Simulation summary

Within r2SCAN meta-GGA, monoclinic Sc6InBAl4N12 [Cm, No. 8] is found to have a harmonic average of the effective mass of holes over crystal directions of 0.683 m_0.

Y3GaO6 [Cmc21] (+2.4% uniaxial strain along [100], other dimensions held) was studied in r2SCAN meta-GGA, where its computed direct band gap equals 4.283 eV. Experiment gives unstrained Y3GaO6 (Cmc21) a band gap of 5.49 eV (powder, UV-visible absorption).